Task: estimate the HSE06 result for rhombohedral AlB4Sb5 (space group R3m).
Answer: volume 19.9 Å3/atom

Q: What does r2SCAN-L give for tetragonal intermetallic Ti2AuNi3Al2 (space group P-4m2)?
A: The volume is 13.6 Å3/atom.

Q: What does LDA give for cubic intermetallic Ir3Co (space group Pm-3m)?
A: The volume is 13.0 Å3/atom.

Task: estimate the HSE06 result for trigonal C4Nb7Mo (space group P3m1).
Answer: volume 13.7 Å3/atom

Q: What does rev-vdW-DF2 give for orthorhombic intermetallic Ti2TaAl5 (space group Pmm2)?
A: The volume is 16.0 Å3/atom.

Task: estimate the r2SCAN+D4 result for trigonal indium gallium selenide (InGaSe2) (space group P3m1) (at 1 GPa).
Answer: volume 26.2 Å3/atom

Q: What does r2SCAN+D3(BJ) give for cubic titanium aluminum nitride (Ti6Al2N) (space group Fm-3m)?
A: The volume is 14.8 Å3/atom.

Task: estimate the vdW-DF-cx result for tetragonal barium strontium tantalum oxide (BaSrTa2O6) (space group P4/mmm).
Answer: volume 13.4 Å3/atom

Task: estimate the r2SCAN+rVV10 result for Cs3Bi3Te2SSe3 (space group Cm).
Answer: volume 35.2 Å3/atom

Q: What does LDA give for tetragonal B2CTe (space group I-42d)?
A: The volume is 11.0 Å3/atom.

Task: estimate the PBEsol result for orthorhombic barium strontium hafnium oxide (Ba3SrHf4O12) (space group Amm2) (+3.6% biaxial strain in the (001) plane).
Answer: volume 14.9 Å3/atom

Q: What does BEEF-vdW give for trigonal Al3InN3As (space group P3m1)?
A: The volume is 14.7 Å3/atom.

Task: estimate the HSE06 result for hexagonal zinc oxide (ZnO) (space group P63mc).
Answer: volume 11.9 Å3/atom

Q: What does PET-MAD-S 1.6 (machine-learned potential) give for tetragonal intermetallic Ti4WPd3 (space group P4/mmm)?
A: The volume is 15.7 Å3/atom.

Q: What does rSCAN give for rock salt indium nitride (space group Fm-3m)?
A: The volume is 12.6 Å3/atom.
In the lab, InN (P63mc) shows a volume of 15.39 Å³/atom (diffraction).

Task: estimate the r2SCAN0 result for orthorhombic Ca3GeO (space group Imma).
Answer: volume 20.8 Å3/atom
In the lab, Ca3GeO (Pm-3m) shows a volume of 21.14 Å³/atom (diffraction).

Task: estimate the SevenNet-0 (machine-learned potential) result for Ca2RhNiZn (space group Cm).
Answer: volume 20.1 Å3/atom

Q: What does r²SCAN give for monoclinic AgBSe2 (space group C2/c)?
A: The volume is 21.8 Å3/atom.

Task: estimate the MACE-MPA-0 (machine-learned potential) result for monoclinic lanthanum niobate (LaNbO4) (space group C2/m).
Answer: volume 17.2 Å3/atom
Experiment gives LaNbO4 (C2/c) a volume of 13.95 Å³/atom (diffraction).

Q: What does PBEsol give for cubic lithium hexafluoroarsenate (LiAsF6) (space group Fm-3m)?
A: The volume is 13.6 Å3/atom.

Task: estimate the LDA result for tetragonal Ga3AgAs2Te2 (space group P-4m2).
Answer: volume 25.5 Å3/atom

Task: estimate the HISS result for orthorhombic ZnInTlSiTe4 (space group I222) (+1% uniaxial strain along [100]).
Answer: volume 30.8 Å3/atom

Q: What does PBEsol give for tetragonal Ta2Si3C4Ge (space group I-4m2) (-1.5% biaxial strain in the (110) plane)?
A: The volume is 13.4 Å3/atom.

Q: What does LDA give for BaCa3Ge8 (space group R32)?
A: The volume is 23.6 Å3/atom.